Calculated properties

Zn₄S₂SeTe (No. 6), -1.6% biaxial strain in the (001) plane / PET-OMAD-S (machine-learned potential) / volume 22 Å3/atom
PbBi₂HfO₆ (No. 146) / hybrid DFT (HSE06) / volume 16 Å3/atom
ZnAuAg₃ (No. 1) / DFT-PBEsol / volume 16 Å3/atom
PuPd₂Si₂ (No. 139), +2.4% biaxial strain in the (110) plane / PET-OMat-S (machine-learned potential) / volume 18 Å3/atom
In4SnS4 (Pa-3) / DFT (LDA) / volume 25 Å3/atom
KNaAl₂Ge₂ (No. 99), at 6 GPa / PET-OMAD-S (machine-learned potential) / volume 20 Å3/atom
Au2In2Bi (P-3m1) / PET-OMAD-S (machine-learned potential) / volume 24 Å3/atom
CaCdOS (No. 186) / DFT-PBEsol / volume 19 Å3/atom
InPd₆Te (No. 123), -1% uniaxial strain along [110] / hybrid DFT (HSE06) / volume 16 Å3/atom
L10 CoPt, -0.5% uniaxial strain along [001] / optB88-vdW / volume 13 Å3/atom; vs observed: unstrained CoPt (P4/mmm): volume = 13.34 Å³/atom (diffraction)
Sc₂AsSb (No. 166) / DFT (r2SCAN) / volume 23 Å3/atom
Mg2Sc6O (Fm-3m), -2.4% biaxial strain in the (001) plane / DFT-PBEsol / volume 20 Å3/atom